First-principles data

TaNbInB [P3̄m1, trigonal] / MACE-MPA-0 (machine-learned potential) / average volume per atom: 16.5 Å³/atom
MoWSb3 [Cm] / r2SCAN meta-GGA / minimum first-shell distance around W: 2.696 Å / maximum distance from W to its first-shell neighbors: 2.932 Å
palmierite-type Ba₃Nb₂O₈ [R3̄m, rhombohedral] / r2SCAN meta-GGA / m_e*: 0.45 m_0
Mo₄RuPt₂Ni [Amm2, orthorhombic] / MACE-MPA-0 (machine-learned potential) / heat of formation: -0.08 eV/atom
TeSeO₄ [P1̄, triclinic] / r2SCAN+D3(BJ) (remark: doubtful) / reciprocal of the direction-averaged inverse hole effective mass: 1.812 m_0
TaCo₂Cu [Fm3̄m, cubic] / r2SCAN meta-GGA / average DOS within approximately ±0.2 eV of the Fermi level: 0.319 states/eV per atom / average electron speed at the Fermi level: 3.511 10⁵ m/s
ordered W₀.₅Mo₀.₅O₃ [R3m, rhombohedral], (0001) biaxial strain, ε = -1% / vdW-DF-C09 / reciprocal of the direction-averaged inverse hole effective mass: 1.588 m_0
ordered Ta₀.₂₅Nb₀.₇₅P [Cm, monoclinic] / MACE-MPA-0 (machine-learned potential) / heat of formation: -0.95 eV/atom
HfTa2C [Cmcm] / LAK / average DOS within approximately ±0.4 eV of the Fermi level: 0.424 states/eV per atom
Y₅O₇ [C2/m, monoclinic], +3% strain applied along the [010] axis / HSE06 hybrid DFT / average DOS within approximately ±0.4 eV of the Fermi level: 0.117 states/eV per atom / energy difference ΔE with respect to the unstrained lattice: 9.187 meV atom⁻¹ / tension-positive uniaxial stress: 7.163 GPa
NiWP₂ [P6₃/mmc, hexagonal] / HSE12s / C33: 357.2 GPa / C44: 154.1 GPa / Voigt-Reuss-Hill Poisson ratio ν_VRH: 0.259 / longitudinal acoustic velocity (polycrystalline average): 6.290 km s⁻¹ / v_t (polycrystal): 3.590 km s⁻¹ / Debye characteristic temperature from elastic data: 503.1 K
Ge2Bi2Se5, sheet, -0.5% biaxial strain in its plane / DFT-LDA / energy difference ΔE with respect to the unstrained lattice: 0.468 meV atom⁻¹ / average in-plane stress (tensile positive): -0.846 N/m
Ba₂Au₃Ge [Imm2, orthorhombic] / MS-B86bl / average DOS within approximately ±0.2 eV of the Fermi level: 0.483 states/eV per atom
anatase-type tin dioxide / DFT (PBEsol) / theoretical E_g^dir: 1.864 eV; vs lab value: SnO2 (P42/mnm): band gap 3.5 eV (approximate)
SrPd₄O₈ [R3̄m, rhombohedral], lattice parameters set to SrNi₄O₈ values / PBEsol+DMFT / largest instantaneous d-shell magnetic moment: 1.149 μB / effective mass enhancement: 1.862
Cs₂MoF₅ [P4/mmm, tetragonal] / DFT-LDA / maximum local spin moment: 2.368 μB
Cu [Fm-3m] / DFT (PBEsol) / average DOS within approximately ±0.2 eV of the Fermi level: 0.298 states/eV per atom / average electron speed at the Fermi level: 10.94 10⁵ m/s / shear modulus (VRH average): 58.56 GPa / Hill-averaged Young's modulus: 157.2 GPa / C11: 205.7 GPa / C12: 146.1 GPa; vs lab value: shear modulus 48.3 GPa (fcc), Young's modulus 130 GPa (soft), C11 170 GPa (single crystal, 300 K, ultrasonic pulse-echo), C12 121 GPa (fcc, single crystal, 298 K)
VMo₂NbO₈ [P2/m, monoclinic] / r2SCAN meta-GGA / average volume per atom: 10.9 Å³/atom
Ti₂V₆C₄AsP₃ [Cm, monoclinic] / SevenNet-0 (machine-learned potential) / heat of formation: -0.79 eV/atom
orpiment (arsenic trisulfide) [P2₁/c, monoclinic], (010) biaxial strain, ε = +1% / rev-vdW-DF2 / reciprocal of the direction-averaged inverse hole effective mass: 0.806 m_0 / energy difference ΔE with respect to the unstrained lattice: 1.100 meV atom⁻¹ / mean in-plane stress σ_∥ (positive = tensile): 0.825 GPa
NiTlS [C2/m, monoclinic] / PET-OMat-S (machine-learned potential) / heat of formation: -0.27 eV/atom
CuAg₂N [C2/m, monoclinic] / LDA+U / theoretical energy band gap: 0.00 eV
Mo2ReSSe5 [Cm] / r2SCAN+D3(BJ) / minimum first-shell distance around Se: 2.507 Å / maximum distance from Se to its first-shell neighbors: 2.544 Å
C₂H₁₂Ga₂N₂ [P2₁/c, monoclinic], at 4 gigapascals / vdW-DF-C09 / theoretical energy band gap: 4.56 eV